First-principles data

| Compound | Symmetry | Case | Theory | Remark | Result | experimental value |
|---|---|---|---|---|---|---|
| orthorhombic WMoSi4 (tungsten molybdenum silicide) | Cmmm | - | GGA-PBE | - | compression modulus 212 GPa | - |
| orthorhombic Bi1 Br2 Cl2 Li1 | Cmmm | atomically thin sheet, thickness of 5 layers | PBE+D3(BJ) | - | ionization potential 6.8 eV | - |
| trigonal hafnium(IV) telluride | P-3m1 | atomically thin sheet, thickness of 5 layers | r²SCAN | - | electronic density of states near the Fermi level (within about 0.2 eV) 0.222 states/eV per atom | - |
| rhombohedral intermetallic AgAl4 (10-11) | R-3m | t_film = 10.0 Å | MACE-MPA-0 (machine-learned potential) | - | surface formation energy 0.9 J/m² | - |
| tetragonal cupric selenide | P4/nmm | atomically thin sheet, thickness of 4 layers | DFT-LDA | - | work function Φ 5.7 eV | - |
| α-PbF2 | Pnma | (010) surface, 9.6 Å film | PBE0@PBE | - | CBM depth below vacuum 1.3 eV | - |
| rhombohedral zinc tin trioxide | R32 | - | HSE06@PBE | - | calculated maximum bandgap in the neighbourhood of the Fermi energy 2.986 eV; calculated occupied-unoccupied gap 2.986 eV | ZnSnO3 (R-3): optical gap 3.7 eV (at an unstated temperature, by optical absorption) |
| tetragonal tantalum monophosphide (110) | I41md | t_film = 7.0 Å | WC | doubtful: it includes the strain energy of another functional's geometry | surface formation energy 2.6 J/m² | - |
| hexagonal Ga2 Se1 Te1 | P63mc | neutral gallium on the tellurium site (Ga_Te), supercell size: 32 atoms | PBE+D3(BJ) | - | average nearest-neighbor outward relaxation at the defect site 0.065 Å; maximum host-atom displacement Δr_max 0.095 Å | - |
| monoclinic HfTiTa2Si8 (hafnium titanium tantalum silicide) | Pm | neutral tantalum on the silicon site (Ta_Si) (site 3 of 8), 24-site supercell, all Δμ = 0 relative to the elemental phases | r²SCAN | - | energy of formation 1.5 eV | - |
| rhombohedral tungsten(IV) sulfide | - | atomically thin sheet, layer count 1 | r2SCAN+rVV10 | - | calculated lowest direct bandgap 2.056 eV | bulk WS2 (3R, R3m): smallest direct gap 2.06 eV (77 K, A exciton transition energy, exciton binding not added) |
| tetragonal Ag2 Hg1 Si1 Te4 | I-42m | - | PET-OMAD-S (machine-learned potential) | - | compression modulus 45 GPa | - |
| β-cristobalite silicon(IV) oxide | I-42d | neutral oxygen vacancy (V_O), supercell size: 24 atoms | WC | - | calculated maximum bandgap in the neighbourhood of the Fermi energy 5.688 eV; calculated occupied-unoccupied gap 5.688 eV | undoped SiO2 (amorphous, fused silica): band gap 9.0 eV (298 K) |
| C14 zirconium dialuminide | - | - | DFT-LDA | - | electronic density of states near the Fermi level (within about 0.4 eV) 0.378 states/eV per atom | - |
| CuGa2SiN4 | P-6m2 | - | GGA-PBEsol | doubtful | electronic density of states near the Fermi level (within about 0.4 eV) 0.175 states/eV per atom | - |
| Li3In | Fm-3m | (110) surface, 4.7 Å film | GGA-PBEsol | - | work function Φ 2.9 eV | - |
| monoclinic Mg1 Pb4 Se3 Te2 | Cm | - | GGA-PBE | - | harmonic average of the effective mass of holes over crystal directions 0.204 m_e | - |
| CoNi2Si6 | Immm | (001) surface, 17.0 Å film | MACE-MPA-0 (machine-learned potential) | - | surface formation energy 1.3 J/m² | - |
| TaVN2 | P-6m2 | (11-20) surface, 5.7 Å film | GGA-PBE | - | surface formation energy 2.9 J/m² | - |
| L10 NiZn | P4/mmm | (110) surface, 7.7 Å film | DFT-LDA | - | electronic density of states near the Fermi level (within about 0.2 eV) 0.514 states/eV per atom | - |
| rhombohedral indium gallium zinc oxide (11-20) | R3m | t_film = 6.6 Å | revPBE+D3 | doubtful: it includes the strain energy of another functional's geometry | surface formation energy 1.4 J/m² | - |
| Mg1 S3 Sb1 | - | atomically thin sheet | r²SCAN | - | ionization potential 6.6 eV | - |
| tetragonal intermetallic HfZrZn2 (110) | P4mm | t_film = 8.7 Å | MACE-MPA-0 (machine-learned potential) | - | surface formation energy 1.4 J/m² | - |
| CaF2-type cobalt disilicide (111) | - | t_film = 9.3 Å | optB86b-vdW | - | electronic density of states near the Fermi level (within about 0.2 eV) 0.686 states/eV per atom | - |